## Ga3P2As (I-4m2)
DFT-PBE results
bulk modulus: 71 GPa

## orthorhombic B2NP (Ima2, No. 46)
GFN1-xTB (tight binding) results
bulk modulus: 241 GPa

## trigonal ordered Sn0.5Ge0.5 (P3m1, No. 156)
WC results
bulk modulus: 51 GPa

## rhombohedral Bi2LiNaO6 (R3, No. 146)
DFT-PBE results
bulk modulus: 86 GPa

## zinc-blende Si0.5Sn0.5
PET-OMat-S (machine-learned potential) results
bulk modulus: 52 GPa

## hexagonal ordered W0.25Mo0.75N (P-6m2, No. 187)
PET-MAD-S 1.6 (machine-learned potential) results
bulk modulus: 275 GPa

## tetragonal O2Zr (P42/nmc, No. 137)
PET-OMat-S+D3(BJ) (machine-learned potential) results
bulk modulus: 180 GPa
measured: O2Zr (P21/c): bulk modulus = 187 GPa (single crystal, average of single-crystal elastic constants from Brillouin scattering)

## In2PSb (R3m)
PET-MAD-S 1.6 (machine-learned potential) results
bulk modulus: 51 GPa

## L12 Al3Sc
DFT-PBE results
bulk modulus: 86 GPa
measured: bulk modulus = 91.5 GPa (L12 ordered cubic, 298 K)

## CsKTe (F-43m), on the lattice of CsKSe
PET-OMAD-S+D3(BJ) (machine-learned potential) results
bulk modulus: 29 GPa

## trigonal Hg2S3SeZn2 (P3m1, No. 156)
DFT (r2SCAN) results
bulk modulus: 61 GPa

## tetragonal AsBa2O6V (P4/mmm, No. 123)
PET-OMat-S (machine-learned potential) results
bulk modulus: 129 GPa

## tetragonal AgInTe2 (I-42d, No. 122)
PET-MAD-S 1.6 (machine-learned potential) results
bulk modulus: 40 GPa
measured: bulk modulus = 34.01 GPa (powder)

## cubic S2Sn (Fd-3m, No. 227)
PBE+D3(BJ) results
bulk modulus: 43 GPa
measured: S2Sn (P-3m1): bulk modulus = 27.9 GPa

## cubic BTi, same cell size and shape as TiC
DFT-PBEsol results
bulk modulus: 298 GPa

## InAuTe (P63/mmc)
DFT-PBEsol results
bulk modulus: 39 GPa

## rhombohedral ordered Cs0.5Rb0.5Br (R-3m, No. 166)
PET-MAD-S 1.6 (machine-learned potential) results
bulk modulus: 11 GPa

## rock-salt MgS (Fm-3m, No. 225)
DFT-PBEsol results
bulk modulus: 79 GPa
measured: bulk modulus = 78.9 GPa (powder, high-pressure equation of state)

## tetragonal AuGaGeSe4 (I-4, No. 82)
PET-OMat-S+D3(BJ) (machine-learned potential) results
bulk modulus: 41 GPa

## monoclinic Mg5O7Sn2 (C2/m, No. 12)
SevenNet-0 (machine-learned potential) results
bulk modulus: 64 GPa

## trigonal GeSe6Sn2 (P-31m, No. 162)
MACE-MPA-0+D3(BJ) (machine-learned potential) results
bulk modulus: 26 GPa

## CuAu-I ordered InGaAs2 (P-4m2)
revPBE results
bulk modulus: 50 GPa

## tetragonal Ag2CuMo2 (I4mm, No. 107)
SevenNet-l3i5 (machine-learned potential) results
bulk modulus: 175 GPa

## cubic PtSiTa (F-43m, No. 216)
MACE-MPA-0 (machine-learned potential) results
bulk modulus: 249 GPa